formula & space group & case & functional & volume [Å³/atom] & expt. \\
\hline
monoclinic ordered CaZn$_{0.5}$Cd$_{0.5}$P & Cm & superlattice, 1/1 stacking & SCAN & 22.4 & - \\
LiLuPdSi & F-43m & - & PBEsol & 15.5 & - \\
cubic Laves phase HfCr$_2$ & - & - & HISS & 14.3 & - \\
zinc-blende CdSe & F-43m & - & LDA & 27.0 & CdSe (P63mc): volume = 28.05 Å³/atom (diffraction) \\
Co4Pt2Cu3Ni3 & Pmc21 & 2 + 2 superlattice & SevenNet-0 (machine-learned potential) & 12.1 & - \\
Au3GaTe2Se2 & Cm & 2 + 2 superlattice & PET-OMat-S (machine-learned potential) & 28.2 & - \\
AlB2-type MgB2 & P6/mmm & - & PBEsol & 9.5 & volume = 9.68 Å³/atom (diffraction) \\
Hf2Al & Cmcm & - & PET-MAD-S 1.6 (machine-learned potential) & 19.8 & - \\